compound & symmetry & system & functional & volume per atom [Å³ per atom] & experimental value \\
\hline
Zn2RbSb2 & I4/mmm, No. 139 & - & r²SCAN & 29.0 & - \\
ScCl3 & R-3 & no spin & r²SCAN+rVV10 & 25.6 & ScCl3 (R-3): volume = 26.11 Å³/atom (293 K, diffraction) \\
Ho3HfRh4 & P4/mmm & - & r²SCAN & 18.8 & - \\
NbZr15O32 & P1, No. 1 & - & r²SCAN & 11.8 & - \\
Ag2CdSiTe4 & I-42m & no spin & r²SCAN+rVV10 & 31.0 & - \\
Zn7CuBa8As8F8 & I-4m2, No. 119 & - & r²SCANh & 21.3 & - \\
La2Ti2O7 & Cmc21 & - & HSE & 12.6 & La2Ti2O7 (P21): volume = 12.65 Å³/atom (diffraction) \\
MnBO3 & C2/c, No. 15 & - & r²SCAN & 9.0 & - \\
Sn16ZnMg15P32 & I-4, No. 82 & - & r²SCANh & 24.7 & - \\
silver bismuth sulfide & R-3m, No. 166 & - & r²SCAN+D4 & 21.9 & AgBiS2 (P-3m1): volume = 22.79 Å³/atom (diffraction) \\
InMgAgTe3 & C222_1, No. 20 & - & r²SCAN+rVV10 & 33.4 & - \\
full-Heusler TlNa2Sb & - & - & r²SCAN+rVV10 & 26.2 & - \\
beta-Pd3Mg & Pm-3m, No. 221 & - & r²SCAN & 15.2 & - \\
Ca11C2N10 & P4_2/mnm, No. 136 & - & r²SCAN & 16.3 & - \\
SnMg24Ca7O32 & Fmmm, No. 69 & - & r²SCAN0 & 10.4 & - \\
Mg5Sc & Cmmm, No. 65 & - & r²SCAN & 22.8 & - \\